Computed values

## CsH2I(100) in Pmmn, film thickness 10.8 Å
LDA results
ionization potential: 5.40 eV

## Ti3Sn in Pmmn
r²SCAN results
lattice constant a: 4.758 Å
lattice constant b: 5.709 Å
lattice constant c: 5.266 Å
density: 6.091 g/cm³
mean distance to the nearest neighbour: 2.839 Å
mean distance from Ti to its 12 nearest neighbours: 2.940 Å
observed: Ti3Sn (P63/mmc): density 6 g/cm³

## AsNiPt5 in Pmmm, P(As), 1 out of 4
MACE-MPA-0 (machine-learned potential) results
substitution energy: -0.62 eV

## Mo3S6Se2V in P3m1, neutral O(i), periodic cell with 36 atoms
r²SCAN results
remark: doubtful: the cells may differ in a second way, such as a distortion that only some of them made, so their differences needn't come from the stated change
density of states within about 0.4 eV of the Fermi level: 0.130 states/eV per atom
spin polarisation near the Fermi level: -41.58 %
net spin moment of the cell: 2.797 μB
largest spin moment on one atom: 0.862 μB

## CrLa2O6(001) in C2/c, film thickness 4.0 Å
HISS+SOC results
theoretical band gap: 4.56 eV
observed: bulk CrLa2O6 (C2/c): band gap 2.39 eV (powder, diffuse reflectance absorption edge)

## BrCuO2Sr2 in R-3m
HSEsol results
theoretical smallest direct gap: 4.250 eV

## ordered Cd0.2Hg0.8Te in I-4
PBEsol results
bulk modulus: 42 GPa

## NiRh5Ta2 in Pbam, neutral V(Ni), periodic cell with 32 atoms
HSE06 results
density of states within about 0.4 eV of the Fermi level: 0.460 states/eV per atom

## CoIn2Sc3(110) in P4/mmm, film thickness 9.0 Å
vdW-DF2 results
work function: 3.49 eV

## NiGe in P6/mmm, (10-10) surface, 5.7 Å film
r²SCAN results
mean distance to the nearest neighbour: 2.398 Å
distance between the film's outermost nuclei: 4.271 Å
shortest distance between two atoms: 2.337 Å

## K3SeTaTe3 in R3m, neutral Ta(Te), vs. pure elements, 32 atoms/cell
MACE-MPA-0 (machine-learned potential) results
formation energy: 6.69 eV

## Au2Ca3Sb4Zn2 in P-3m1, Ba(Ca) (12-fold site), 1 out of 9
HSE06 results
density of states within about 0.4 eV of the Fermi level: 0.094 states/eV per atom

## CuLaMg4 in P-62m, Ag(Mg) (next to 2 Cu, 2 La and 8 Mg), 1 out of 24
LDA results
density of states within about 0.4 eV of the Fermi level: 0.621 states/eV per atom

## In2Te3 (indium(III) telluride) in R-3c, (10-11)-oriented surface, film thickness 9.2 Å
rMS-RPBEl results
theoretical smallest direct gap: 0.782 eV
observed: bulk In2Te3 (F-43m): smallest direct gap 1.14 eV (298 K)

## AuTa2(100) in Fmmm, film thickness 9.1 Å
HSEsol results
density of states within about 0.2 eV of the Fermi level: 0.654 states/eV per atom

## BiPt2Te3 in P-3m1, neutral V(Te), periodic cell with 36 atoms
HSE06 results
density of states within about 0.4 eV of the Fermi level: 0.339 states/eV per atom